First-principles data

Q: What does r²SCAN give for SnV3N3 (R-3c)?
A: The density is 6.53 g/cm³, the cohesive energy is 5.13 eV/atom and the states at Fermi level is 0.476 per eV per atom.

Task: estimate the G0W0@r2SCAN, before the exciton result for BeMoO4 (I-4).
Answer: calculated band gap by G0W0, before the exciton 7.14 eV

Q: What does r2SCAN+rVV10 give for ordered Mg<sub>0.5</sub>Zn<sub>0.5</sub>P<sub>2</sub> (P2<sub>1</sub>/c)?
A: The density is 2.80 g/cm³, the energy above competing phases is 34 meV/atom and the cohesive energy is 3.34 eV/atom.

Task: estimate the r2SCAN+rVV10 result for lenaite (silver iron sulfide).
Answer: formation energy -0.42 eV/atom

Task: estimate the r²SCAN result for LuGaO<sub>2</sub> (P6<sub>3</sub>mc).
Answer: volume 16.1 Å³/atom

In experiments on KInTe2 (I4/mcm), the volume is 33.78 Å³/atom (296 K, diffraction).
Task: estimate the r2SCAN+rVV10 result for KInTe<sub>2</sub> (I-4m2).
Answer: volume 35.8 Å³/atom

Task: estimate the r²SCAN result for Mg<sub>7</sub>Mn (Im-3m).
Answer: largest atomic moment 4.25 μB, magnetisation 0.27 T and size of the spin polarisation at Fermi level 16 %

Task: estimate the r2SCAN+rVV10 result for Hf2OsBr2 (I4/mmm).
Answer: volume 20.9 Å³/atom

Q: What does r²SCAN give for LiFeCr<sub>2</sub>O<sub>8</sub> (P-4)?
A: The density is 2.05 g/cm³, the energy above competing phases is 49 meV/atom and the cohesive energy is 4.79 eV/atom.

Task: estimate the r²SCAN result for Ba<sub>2</sub>CrO<sub>3</sub> (Immm).
Answer: magnetic moment 0.00 μB/atom

Experimentally, MnSe (F-43m) has a volume of 24.64 Å³/atom (diffraction).
Task: estimate the r²SCAN result for zinc blende manganese(II) selenide (F-43m).
Answer: volume 24.9 Å³/atom

As measured, PdCl2 (phase not stated) has a formation enthalpy of -40.5 kcal/mol (298 K).
Task: estimate the GGA-PBE result for PdCl2 (Pmma).
Answer: formation energy -0.53 eV/atom

Q: What does r2SCAN+rVV10 give for Rb<sub>2</sub>AuI<sub>7</sub> (I4/mmm)?
A: The volume is 45.3 Å³/atom.

Q: What does r2SCAN+rVV10 give for NiBr<sub>4</sub> (P-3m1)?
A: The formation energy is -0.33 eV/atom.

Experimentally, GaTe (C2/m) has a volume of 29.94 Å³/atom (diffraction).
Q: What does r2SCAN+D3 give for GaTe (gallium(II) telluride) (R3m)?
A: The volume is 30.4 Å³/atom.

Q: What does HSE06 give for Pd₂I₅Br (Fdd2, No. 43)?
A: The calculated least direct gap is 0.50 eV.

Q: What does r²SCAN give for Cs<sub>2</sub>Cr<sub>3</sub>S<sub>4</sub> (Cm)?
A: The density is 3.71 g/cm³, the energy above competing phases is -26 meV/atom and the cohesive energy is 3.74 eV/atom.

Task: estimate the r²SCAN result for TaReN (P4/nmm).
Answer: calculated band gap 0.00 eV

In experiments on RuAs2 (Pnnm), the density is 8.25 g/cm³ (anduoite (marcasite type)).
Task: estimate the r²SCAN result for anduoite (ruthenium diarsenide).
Answer: density 8.24 g/cm³, energy above competing phases -139 meV/atom and cohesive energy 4.46 eV/atom

Task: estimate the r²SCAN result for K3Ho(PO4)2 (P21/m) (remark: 4f moments left out).
Answer: magnetic moment 0.00 μB/atom

Task: estimate the r²SCAN result for K2Mn3CuP3 (P4/nmm).
Answer: magnetic moment 0.00 μB/atom

Q: What does vdW-DF-cx give for Bi<sub>3</sub>Te<sub>2</sub>S (P-3m1)?
A: The calculated band gap is 0.00 eV.

Task: estimate the GGA-PBE result for Ni<sub>3</sub>Os<sub>2</sub>Si<sub>2</sub>O<sub>12</sub> (C2/m).
Answer: formation energy -1.26 eV/atom

Q: What does r²SCAN give for WNiP<sub>2</sub> (P6<sub>3</sub>/mmc)?
A: The magnetic moment is 0.00 μB/atom.